Simulation summary

compound; symmetry; method; atomic volume [Å^3/atom]; expt.
Bi4Se3; C2/m, No. 12; r²SCAN; 32.6; Bi4Se3 (R-3m): volume = 30.08 Å³/atom (diffraction)
Nb3TiP4; Pmm2, No. 25; GGA-PBEsol; 14.8; -